How well do first-principles methods describe Sb2Se3 (Pnma)?

Highest zone-center phonon (calculated without LO-TO splitting). Calculations give 215.3 cm⁻¹ with PBE+D3(BJ). In the lab it is 213 cm⁻¹ (at 300 K, by Raman spectroscopy, on a single crystal) and 213.3 cm⁻¹ (orthorhombic Pbnm, single crystal, Raman spectroscopy).

Band gap. Calculations give 0.70 eV with LDA, 0.98 eV with r2SCAN+D4, 1.49 eV with GLLB-SC, 0.76 eV with rev-vdW-DF2, 1.36 eV with HSE06+D3, 0.77 eV with PBE+D3(BJ), 1.23 eV with HSE06, 0.77 eV with PBE+D2, 1.82 eV with PBE0@PBE, 0.76 eV with PBEsol+D3, 0.97 eV with r²SCAN, 0.95 eV with r2SCAN+rVV10, 0.97 eV with r2SCAN+D3(BJ) and 1.94 eV with PBE0. Experiment gives 1.2 eV (300 K) and 1.15 eV.

Density. Calculations give 6.052 g/cm³ with PBE+D3(BJ) and 6.22 g/cm³ with HSE06+D3. Experiment gives 5.81 g/cm³ (orthorhombic), 5.8 g/cm³ (orthorhombic) and 5.84 g/cm³ (orthorhombic).